Computed values

crystal & space group & case & expt. & method & remark & result \\
\hline
monoclinic W2Mo2S7Se & Cm & antimony substitutional on sulfur (site 4 of 7), 1 in 14 & - & r2SCAN & doubtful: the moment doesn't fit the electron count, so bands are partly filled on this k-mesh & calculated widest gap near the Fermi level 0.749 eV; calculated gap between filled and empty levels 0.000 eV \\
monoclinic In2Sb2Se3Te3 & Cm & atomically thin sheet, 2 layers & - & PBE+D3(BJ) & - & cleavage energy 0.41 J/m2 \\
Ta5Si3 & Fmmm & Sb substituting for Si (9-fold site), 1 in 12 & - & PET-MAD-S 1.6 (machine-learned potential) & - & substitution energy 2.90 eV \\
orthorhombic TiRuSi(001) surface & Pnma & 7.2 Å film & - & PBE & - & density of states within about 0.2 eV of the Fermi level 1.068 states/eV per atom \\
trigonal MgSiAs2(11-20) surface & P3m1 & 6.0 Å film & - & PBEsol+D3(BJ) & doubtful: it includes the strain energy of another functional's geometry & surface energy 0.68 J/m2 \\
orthorhombic La2Co3(110) surface & Cmce & 6.4 Å film & - & PBEsol & - & net magnetic moment 0.34 μB/atom \\
tetragonal Zn2GeS4 & I-42m & - & - & LDA & - & calculated smallest direct gap 2.281 eV \\
triclinic CuMnO2 & P-1 & silver substitutional on copper, 1 in 8 & - & LDA+U & - & calculated widest gap near the Fermi level 1.151 eV; calculated gap between filled and empty levels 1.151 eV \\
orthorhombic Ni3Sn2(100) surface & Pnma & 7.1 Å film & - & PBEsol & - & density of states within about 0.2 eV of the Fermi level 0.769 states/eV per atom \\
tetragonal ordered Ga0.5Al0.5N(110) surface & P4/mmm & 10.4 Å film & - & PBE & - & ionization energy 4.30 eV \\
hexagonal PtPdSi & P-62m & - & - & MS2 & - & calculated band gap 0.00 eV \\
rhombohedral LiGaSe2(11-20) surface & R3m & 8.1 Å film & - & PBE & - & surface energy 0.20 J/m2 \\
tetragonal ordered Zr0.5Ti0.5O2(100) surface & I-4m2 & 3.9 Å film & bulk Zr0.5Ti0.5O2 (alloy, Pbcn): band gap 3.65 eV (diffuse reflectance at room temperature) & HSE06 & - & calculated band gap 5.35 eV \\
rhombohedral ordered Sn0.125Ge0.875 & R3m & neutral germanium vacancy defect (site 1 of 7), 32-atom cell, Sn-rich & - & PET-MAD-S 1.6 (machine-learned potential) & - & formation energy 1.28 eV \\
double perovskite Sr2AlTaO6 & Fm-3m & neutral Li interstitial, 40-atom cell, from the pure elements & - & PBEsol & - & formation energy 2.61 eV \\
monoclinic TaSnS2Se2 & Pm & - & - & PBE+D3(BJ) & - & density of states within about 0.2 eV of the Fermi level 0.415 states/eV per atom \\
hexagonal TlScS2 & P63/mmc & tin substitutional on scandium, under +1% of biaxial strain in the (0001) plane, 1 in 8 & - & r2SCAN & doubtful: the moment doesn't fit the electron count, so bands are partly filled on this k-mesh & net spin moment of the cell 0.777 μB; largest spin moment on one atom 0.132 μB \\
tetragonal KZnBi & P4/nmm & neutral bismuth-on-zinc antisite, 24-atom cell, from the pure elements & - & r2SCAN & doubtful & formation energy 0.95 eV \\
columbite-type SnO2(100) surface & - & 7.2 Å film & - & PBE+rVV10L & doubtful: it includes the strain energy of another functional's geometry & surface energy 1.73 J/m2 \\
tetragonal ordered Hf0.25Zr0.75O2 & I-42m & bismuth substitutional on zirconium (site 1 of 2), 16.7% Bi & - & RPBE & - & net spin moment of the cell 1 μB; largest spin moment on one atom 0.134 μB \\
O3-NaCoO2(11-20) surface & - & 7.2 Å film & - & PBEsol & - & mean distance to the nearest neighbour 1.977 Å; distance between the film's outermost nuclei 6.454 Å; shortest distance between two atoms 1.827 Å \\
V2MoO8 & - & titanium substitutional on vanadium (site 2 of 2) in a sheet, 1 in 6 & - & PBE & doubtful & electron affinity 8.35 eV \\
trigonal Cd2Zn2S3Te(11-20) surface & P3m1 & 6.1 Å film & - & PBEsol+D3 & - & electron affinity 3.77 eV \\
tetragonal MoNi(110) surface & P4/mmm & 7.4 Å film & - & PBEsol & - & surface energy 2.80 J/m2 \\
triclinic Sc2TaNbO8 & P1 & - & - & SevenNet-l3i5 (machine-learned potential) & - & bulk modulus 107 GPa \\
rhombohedral GaAlAsSb & R3m & - & - & r2SCAN & - & hole mass (harmonic mean over directions) 0.149 m_e \\
trigonal CoAgCu2 & P3m1 & iron substitutional on cobalt, 25% Fe & - & r2SCAN & - & density of states within about 0.4 eV of the Fermi level 0.467 states/eV per atom; spin polarisation near the Fermi level -44.14 %; net spin moment of the cell 8.969 μB; largest spin moment on one atom 3.175 μB \\
IrCu5Al4 & C2/m & (010) surface, 4.0 Å film & - & PBEsol & - & mean distance to the nearest neighbour 2.434 Å; distance between the film's outermost nuclei 2.267 Å; shortest distance between two atoms 2.395 Å \\
wurtzite BN & - & silicon substitutional on boron, 1 in 18 & - & PBEsol & - & lattice constant a 2.564 Å; lattice constant c 4.260 Å; mean distance from the doped site to its 4 nearest neighbours 1.706 Å; change in volume per atom 3.060 % \\
BiPd & P63/mmc & Sb substituting for Bi, 25% Sb & - & PBEsol & - & density of states within about 0.4 eV of the Fermi level 0.481 states/eV per atom \\
Mn3Sn & P63/mmc & (0001) surface, 4.3 Å film & - & LDA & doubtful: it includes the strain energy of another functional's geometry & surface energy 2.36 J/m2 \\
rhombohedral ordered InP0.5Sb0.5(11-20) surface & R3m & 4.4 Å film & - & PET-OMAD-S (machine-learned potential) & - & surface energy 0.41 J/m2 \\